DFT results

HSE gives Tl4TeCl2 (I-42d) a calculated minimum direct band gap of 1.72 eV. HSE gives orthorhombic MnMg3Te4 (Pmn21, No. 31) a calculated minimum direct band gap of 3.28 eV and a calculated energy gap including spin-orbit interaction of 3.11 eV. HSE predicts that tetragonal Ba3Tl2O6 (I4/mmm, No. 139) has a calculated minimum direct band gap of 1.41 eV. HSE predicts that Li2Nb4O11 (C2/c) has a calculated minimum direct band gap of 4.37 eV and a calculated energy gap including spin-orbit interaction of 4.11 eV. HSE gives tetragonal CdCu2O4 (I41/a, No. 88) a calculated minimum direct band gap of 1.75 eV and a calculated energy gap including spin-orbit interaction of 1.75 eV. r²SCAN gives orthorhombic scandium(III) sulfide (Sc2S3) (Fddd, No. 70) a calculated minimum direct band gap of 1.41 eV. In the lab, it shows a band gap of 2.8 eV. HSE predicts that orthorhombic calcium indate (CaIn2O4) (Pnma, No. 62) has a calculated minimum direct band gap of 3.53 eV and a calculated energy gap including spin-orbit interaction of 3.53 eV. Measurements on CaIn2O4 (Pnma) find a band gap of 3.2 eV (powder, approximate, RuO2-loaded photocatalyst) and a band gap of 3.88 eV (orthorhombic, powder, diffuse reflectance). HSE predicts that monoclinic SnMgAsP (Cc, No. 9) has a calculated minimum direct band gap of 1.64 eV and a calculated energy gap including spin-orbit interaction of 1.59 eV.